{"compound": "Zr3PtRh2Zn3", "space_group": "P-62m", "method": "TM", "volume per atom [Å3/atom]": 16.7}
{"compound": "Nb6C2ON3", "space_group": "Cm", "system": "-2.4% biaxial strain in the (001) plane", "method": "DFT-PBEsol", "volume per atom [Å3/atom]": 11.1}
{"compound": "AuSnSb", "space_group": "F-43m", "method": "PET-OMat-S (machine-learned potential)", "volume per atom [Å3/atom]": 26.8}
{"compound": "scheelite-type scandium vanadate", "space_group": "I41/a", "system": "ε_biax = -0.75% in the (001) plane", "method": "PBEsol+U", "volume per atom [Å3/atom]": 10.3, "experiment": "unstrained ScVO4 (I41/amd): volume 11.72 Å³/atom (diffraction)"}
{"compound": "Ta2CB", "space_group": "P-6m2", "method": "DFT (LDA)", "volume per atom [Å3/atom]": 13.2}
{"compound": "FeNi3Al4", "space_group": "P4/mmm", "method": "EAM (force field)", "volume per atom [Å3/atom]": 13.3}
{"compound": "LiSr2AgO4", "space_group": "P4/mmm", "system": "+3% uniaxial deformation along [001]", "method": "HSEsol", "volume per atom [Å3/atom]": 13.7}
{"compound": "Ge11Si5", "space_group": "P3m1", "method": "GFN1-xTB (tight binding)", "volume per atom [Å3/atom]": 23.5}
{"compound": "Lu2NiZnSi2", "space_group": "Pmm2", "method": "DFT (r2SCAN)", "volume per atom [Å3/atom]": 17.5}
{"compound": "Cd4MgSe2Te3", "space_group": "Imm2", "method": "BEEF-vdW", "volume per atom [Å3/atom]": 34.1}
{"compound": "La6P2Se3S", "space_group": "C2", "method": "DFT-PBEsol", "volume per atom [Å3/atom]": 26.6}
{"compound": "Mg3PBr3", "space_group": "Pm-3m", "method": "hybrid DFT (HSE06)", "volume per atom [Å3/atom]": 22.7}
{"compound": "NiSi2 (nickel disilicide)", "space_group": "Pnnm", "method": "DFT (r2SCAN)", "volume per atom [Å3/atom]": 13.5, "experiment": "NiSi2 (Fm-3m): volume 13.17 Å³/atom (diffraction)"}
{"compound": "SrBi2S6", "space_group": "P-31m", "method": "mBEEF", "volume per atom [Å3/atom]": 28.6}
{"compound": "Ag2TiSTe2", "space_group": "Cmc21", "method": "hybrid DFT (HSE06)", "remark": "doubtful: a reported test of magnetic order or of stability may not show what is said of it", "volume per atom [Å3/atom]": 24.2}
{"compound": "MoCo2", "space_group": "Cmcm", "system": "under 20 GPa pressure", "method": "MACE-MPA-0 (machine-learned potential)", "volume per atom [Å3/atom]": 11.2}